DFT results

Compound	Symmetry	System	Method	Volume per atom [Å3/atom]	experimental value
Ta5MoC3N3	P3m1	uniaxial [11-20] strain of -1%	LDA	10.3	-
LaYO3	P3m1	(0001) in-plane biaxial strain of -2.4%	PET-OMat-S (machine-learned potential)	14.9	-
LuRuB	P-62m	-1% biaxial strain in the (0001) plane	GGA-PBEsol	13.6	-
δ3-MoN	-	(0001) in-plane biaxial strain of -3.6%	SevenNet-l3i5 (machine-learned potential)	9.8	unstrained MoN (P63mc): volume 10.01 Å³/atom (diffraction)
ScGaAl6N8	C2/m	(100) in-plane biaxial strain of +0.75%	GGA-PBEsol	8.9	-
RuCo3Si4	R3	(0001) in-plane biaxial strain of +1%	MACE-MPA-0 (machine-learned potential)	11.6	-
wurtzite InSb	-	-	PBE+D3(BJ)	35.4	InSb (F-43m): volume 33.98 Å³/atom (diffraction)
AgLiSb2F12	R-3m	at 2.5 GPa	GGA-PBE	16.8	-
Sc4YAlN6	C2	-	PET-OMAD-S (machine-learned potential)	11.3	-
TaNbN	P3m1	uniaxial [0001] strain of -0.5%	PET-OMAD-S (machine-learned potential)	13.2	-
AgNbS3	R3	ordered, space group R3, 50% unlike pairs	GGA-PBEsol	19.6	-
Al2AsSb	P-4m2	-	rSCAN	26.0	-